Simulation summary

- T′-Ni₃La₄O₈, +2% biaxial strain in the (100) plane: GGA-PBE volume per atom 14.2 Å³ per atom [lab value: unstrained Ni3La4O8 (I4/mmm): volume 13.72 Å³/atom (diffraction)]
- CoTl₄O₃ in C2/c: PBE+U volume per atom 24.3 Å³ per atom
- 3R-WSe₂: PBE+D3(BJ) volume per atom 19.8 Å³ per atom [lab value: WSe2 (P63/mmc): volume 20.15 Å³/atom (diffraction)]
- W₇Ru in Im3̄m, -0.8% uniaxial strain along [111]: CHGNet 0.3.0 (machine-learned potential) volume per atom 16.0 Å³ per atom
- zinc-blende CdTe in F-43m: PET-OMAD-S (machine-learned potential) volume per atom 34.3 Å³ per atom [lab value: volume 34.01 Å³/atom (diffraction)]
- Al6Se7 in P21/m: GGA-PBEsol volume per atom 20.6 Å³ per atom
- MoGeSi in I4mm: GGA-PBEsol volume per atom 14.1 Å³ per atom
- WGe₂SiO₈ in C2/m: r²SCAN volume per atom 9.4 Å³ per atom
- Ga₃Co in P4₂/mnm, -1.5% uniaxial strain along [001]: GGA-PBE volume per atom 15.9 Å³ per atom [lab value: unstrained Ga3Co (P42/mnm): volume 15.64 Å³/atom (diffraction)]
- rhombohedral perovskite AlBiO₃: MACE-MPA-0 (machine-learned potential) volume per atom 11.6 Å³ per atom
- Zr₂Hf₃C₂N₃ in R3m, +1.6% biaxial strain in the (0001) plane: GGA-PBE volume per atom 12.5 Å³ per atom
- GeSi₃C₃Sn in Pmm2, +1.5% uniaxial strain along [100]: GGA-PBE volume per atom 13.9 Å³ per atom
- CuGaS2 in P4/mmm, +2% uniaxial strain along [001]: GGA-PBEsol volume per atom 15.5 Å³ per atom [lab value: unstrained CuGaS2 (I-42d): volume 18.75 Å³/atom (diffraction)]
- NiCoRuSi₆ in P3m1, +1% biaxial strain in the (0001) plane: GGA-PBEsol volume per atom 13.5 Å³ per atom
- ZnCdSeTe in Pmm2: GGA-PBE volume per atom 29.6 Å³ per atom
- TaNb3N4 in Pmm2, -0.5% biaxial strain in the (001) plane: PET-MAD-S 1.6 (machine-learned potential) volume per atom 10.6 Å³ per atom
- Hf₃ZrO₈ in P2/m: MACE-MPA-0 (machine-learned potential) volume per atom 12.9 Å³ per atom
- WZrN₂ in P6̄m2: GGA-PBE volume per atom 12.9 Å³ per atom
- Zn6SSe5 in P3m1: AM05 volume per atom 22.0 Å³ per atom
- Mg₃Sb₂ in Pn3̄m: r²SCAN volume per atom 29.0 Å³ per atom [lab value: Mg3Sb2 (P-3m1): volume 26.18 Å³/atom (diffraction)]
- HfZrGe2O8 in I-4, -1% biaxial strain in the (001) plane: MACE-MPA-0+D3(BJ) (machine-learned potential) volume per atom 10.4 Å³ per atom
- Mn₄Pt₄CoFe₃ in Pmm2: PET-OMat-S (machine-learned potential) volume per atom 13.3 Å³ per atom
- Ru₂YP₂ in I4/mmm, -1% uniaxial strain along [001]: GGA-PBE volume per atom 15.7 Å³ per atom
- shcherbinaite (V₂O₅), -0.5% biaxial strain in the (100) plane: GGA-PBE volume per atom 13.2 Å³ per atom [lab value: unstrained V2O5 (Pmmn): volume 12.80 Å³/atom (292 K, diffraction)]